Calculations on Al4 Ni1 Pt3 (R3) with PET-OMAD-S (machine-learned potential) (remark: without LO-TO splitting) yield a maximum zone-center phonon frequency (no LO-TO splitting) of 363 1/cm.
With PET-MAD-S 1.6 (machine-learned potential), we obtain for Sc3YBN5 (R3m) (remark: without LO-TO splitting) a maximum zone-center phonon frequency (no LO-TO splitting) of 664 1/cm.
With DFT-r2SCAN, we obtain for wurtzite SiGe (P63mc) (remark: without LO-TO splitting) a maximum zone-center phonon frequency (no LO-TO splitting) of 415 1/cm. Measurements on Si0.5Ge0.5 (diamond-type random alloy, Fd-3m) find a highest zone-centre phonon of 490 cm⁻¹ (film, 300 K, Raman scattering).
Calculations on ordered Ge0.75Si0.25 (P-6m2) (uniaxial strain ε = +1.5% along [0001]) with DFT (LDA) (remark: without LO-TO splitting) yield a maximum zone-center phonon frequency (no LO-TO splitting) of 392 1/cm.
With DFT-PBE, we obtain for LaYS3 (P3m1) (+3.6% uniaxial strain along [0001]) (remark: without LO-TO splitting) a maximum zone-center phonon frequency (no LO-TO splitting) of 282 1/cm.
With DFT-PBE, we obtain for cubic ZrO2 (Fm-3m) (at 1.5 GPa) (remark: without LO-TO splitting) a maximum zone-center phonon frequency (no LO-TO splitting) of 554 1/cm. In experiments on ZrO2 (monoclinic, P21/c) at ambient pressure, the highest zone-centre phonon is 757 cm⁻¹ (highest Raman-active mode, Raman spectroscopy).
With EAM (force field), we obtain for MoPt (P4/mmm) (remark: without LO-TO splitting) a maximum zone-center phonon frequency (no LO-TO splitting) of 175 1/cm.
Calculations on Hf3 La1 Li1 O9 Sr1 (P3m1) with SevenNet-0 (machine-learned potential) (remark: without LO-TO splitting) yield a maximum zone-center phonon frequency (no LO-TO splitting) of 848 1/cm.